First-principles data

[DFT-HSE06] Au2CuSn3 (C2/m), (100)-oriented surface, 19.5-Å-thick slab (remark: doubtful: it includes the strain energy of another functional's geometry): surface energy σ = 0.82 J/m^2
[DFT-HSE06] PdSbSr (P-6m2), (11-20)-oriented surface, 4.5-Å-thick slab: calculated energy gap = 0.00 eV
[SevenNet-l3i5 (machine-learned potential)] Au7Sb3 (P-1), neutral v_Au (site 1 of 4), in the gold-rich limit, using a cell of 30 atoms: energy of formation = -0.16 eV
[revPBE0] zircon-type O4ScV (I4_1/amd), Te_V, 1 in every 8 substituted: calculated largest eigenvalue gap in the neighborhood of the Fermi level = 2.523 eV, calculated E_LUMO − E_HOMO = 2.434 eV, net spin magnetic moment per cell = 1 Bohr magnetons, largest atomic spin magnetic moment = 0.164 Bohr magnetons [observed: undoped O4ScV (I41/amd): optical gap 3.49 eV (77 K, lowest band of the luminescence excitation spectrum)]
[optPBE-vdW] LaNiO4Sr (I4mm), (100)-oriented surface, 9.5-Å-thick slab: net magnetic moment μ = 0.11 μB/atom
[DFT-r2SCAN] Al2As2In6PSb5 (Imm2): heat of formation = -0.28 eV/atom
[PET-OMAD-S (machine-learned potential)] AuNbSe2 (P6_3/mmc), (10-10)-oriented surface, 8.9-Å-thick slab: surface energy σ = 0.76 J/m^2
[PET-MAD-S 1.6 (machine-learned potential)] Cd3MgSSe3 (Cm), (010)-oriented surface, 10.6-Å-thick slab: surface energy σ = 0.38 J/m^2
[DFT (LDA)] SnZr2, (100)-oriented film, about 8 Å thick, with lead in place of the outermost tin: WF = 4.04 eV
[WC] Al3As2Sb (P6_3mc): calculated lowest direct band-gap energy E_dir = 0.672 eV
[DFT-r2SCAN] Ag2CuFeO4 (P2/m), neutral Ag_Cu, cell size N_atoms = 32 (remark: doubtful): calculated E_LUMO − E_HOMO = 0.096 eV
[DFT-r2SCAN] Al3Cu2Pt3 (P4mm), neutral v_Cu (next to 4 Al and 8 Pt), cell size N_atoms = 32: mean radial displacement of the defect's first coordination shell (positive outward) = -0.032 angstrom, largest displacement magnitude among host-lattice atoms = 0.104 angstrom
[DFT-HSE06] AlIr4La2Sn3 (P-4m2), neutral H_i, cell size N_atoms = 30: electronic density of states near the Fermi level (within about 0.4 eV) = 0.458 states/eV per atom
[WC] MgBe2P2 (P-3m1), (11-20) surface, 7.3 Å film (remark: doubtful: it includes the strain energy of another functional's geometry): surface energy σ = 1.15 J/m^2
[DFT-r2SCAN] Hf4C3S (R-3m): unit-cell parameter a = 3.355 angstrom, lattice parameter c = 33.96 angstrom
[DFT-r2SCAN] N5Ta3V2 (P-6m2), C_N (site 1 of 3), 1 in every 20 substituted: electronic density of states near the Fermi level (within about 0.4 eV) = 0.234 states/eV per atom